Calculations on ZrMnGe [P-62m] with r2SCAN, quasi-harmonic to first order yield a r²SCAN orientation-averaged coefficient of linear thermal expansion at room temperature of 9.1 ×10⁻⁶ K⁻¹, a mean α_L (r²SCAN, 300–1000 K) of 9.5 ×10⁻⁶ K⁻¹, a mode-averaged Grüneisen parameter at room temperature calculated with the r²SCAN functional of 1.41 and a constant-volume thermal pressure coefficient at room temperature from the r2SCAN functional of 3.21 MPa/K. Calculations on ZrTa2C3 [P-3m1] with r2SCAN, quasi-harmonic to first order yield a r²SCAN orientation-averaged coefficient of linear thermal expansion at room temperature of 5.8 ×10⁻⁶ K⁻¹, a mean α_L (r²SCAN, 300–1000 K) of 6.9 ×10⁻⁶ K⁻¹, a mode-averaged Grüneisen parameter at room temperature calculated with the r²SCAN functional of 1.95 and a constant-volume thermal pressure coefficient at room temperature from the r2SCAN functional of 5.14 MPa/K. Calculations on CuAu-ordered Ga2SbAs [P-4m2] with r2SCAN+rVV10, quasi-harmonic to first order yield a r²SCAN orientation-averaged coefficient of linear thermal expansion at room temperature of 6.5 ×10⁻⁶ K⁻¹, a mean α_L (r²SCAN, 300–1000 K) of 7.0 ×10⁻⁶ K⁻¹, a mode-averaged Grüneisen parameter at room temperature calculated with the r²SCAN functional of 0.80 and a constant-volume thermal pressure coefficient at room temperature from the r2SCAN functional of 1.23 MPa/K. With r2SCAN+rVV10, quasi-harmonic to first order, we obtain for zinc-blende GaSb [F-43m] a r²SCAN orientation-averaged coefficient of linear thermal expansion at room temperature of 6.4 ×10⁻⁶ K⁻¹, a mean α_L (r²SCAN, 300–1000 K) of 6.7 ×10⁻⁶ K⁻¹, a mode-averaged Grüneisen parameter at room temperature calculated with the r²SCAN functional of 0.76 and a constant-volume thermal pressure coefficient at room temperature from the r2SCAN functional of 1.05 MPa/K. Experimentally, it has a linear thermal expansion coefficient of 6.02 10⁻⁶/K (zincblende, 300 K) and a Grüneisen parameter of 0.75 (high-temperature value, thermal expansion). With r2SCAN, quasi-harmonic to first order, we obtain for ordered Hf0.5Zr0.5Ru [Fm-3m] a r²SCAN orientation-averaged coefficient of linear thermal expansion at room temperature of 6.2 ×10⁻⁶ K⁻¹, a mean α_L (r²SCAN, 300–1000 K) of 6.5 ×10⁻⁶ K⁻¹, a mode-averaged Grüneisen parameter at room temperature calculated with the r²SCAN functional of 1.60 and a constant-volume thermal pressure coefficient at room temperature from the r2SCAN functional of 3.68 MPa/K. With r2SCAN, quasi-harmonic to first order, we obtain for InVO4 [Cmcm] a r²SCAN orientation-averaged coefficient of linear thermal expansion at room temperature of 4.8 ×10⁻⁶ K⁻¹, a mean α_L (r²SCAN, 300–1000 K) of 6.0 ×10⁻⁶ K⁻¹, a mode-averaged Grüneisen parameter at room temperature calculated with the r²SCAN functional of 0.52 and a constant-volume thermal pressure coefficient at room temperature from the r2SCAN functional of 1.15 MPa/K. With r2SCAN, quasi-harmonic to first order, we obtain for YWB4 [Pbam] a r²SCAN orientation-averaged coefficient of linear thermal expansion at room temperature of 5.1 ×10⁻⁶ K⁻¹, a mean α_L (r²SCAN, 300–1000 K) of 6.7 ×10⁻⁶ K⁻¹, a mode-averaged Grüneisen parameter at room temperature calculated with the r²SCAN functional of 1.33 and a constant-volume thermal pressure coefficient at room temperature from the r2SCAN functional of 3.40 MPa/K. With r2SCAN, quasi-harmonic to first order, we obtain for Hf3GeN [Cmcm] a r²SCAN orientation-averaged coefficient of linear thermal expansion at room temperature of 7.1 ×10⁻⁶ K⁻¹, a mean α_L (r²SCAN, 300–1000 K) of 7.7 ×10⁻⁶ K⁻¹, a mode-averaged Grüneisen parameter at room temperature calculated with the r²SCAN functional of 1.62 and a constant-volume thermal pressure coefficient at room temperature from the r2SCAN functional of 3.76 MPa/K. Calculations on HfSiO4 [I4_1/amd] with r2SCAN, quasi-harmonic to first order yield a r²SCAN orientation-averaged coefficient of linear thermal expansion at room temperature of 2.8 ×10⁻⁶ K⁻¹, a mean α_L (r²SCAN, 300–1000 K) of 3.9 ×10⁻⁶ K⁻¹, a mode-averaged Grüneisen parameter at room temperature calculated with the r²SCAN functional of 0.76 and a constant-volume thermal pressure coefficient at room temperature from the r2SCAN functional of 1.93 MPa/K. Experimentally, it has a linear thermal expansion coefficient of 3.6 10⁻⁶/K (298 to 1573 K, XRD). Calculations on ZrMoN [P4/nmm] with r2SCAN, quasi-harmonic to first order yield a r²SCAN orientation-averaged coefficient of linear thermal expansion at room temperature of 5.9 ×10⁻⁶ K⁻¹, a mean α_L (r²SCAN, 300–1000 K) of 6.7 ×10⁻⁶ K⁻¹, a mode-averaged Grüneisen parameter at room temperature calculated with the r²SCAN functional of 1.73, a constant-volume thermal pressure coefficient at room temperature from the r2SCAN functional of 4.44 MPa/K, an axial thermal expansivity along a at room temperature from r²SCAN of 6.7 ×10⁻⁶ K⁻¹ and a coefficient of thermal expansion α_b in the b direction at room temperature calculated with r2SCAN of 6.7 ×10⁻⁶ K⁻¹.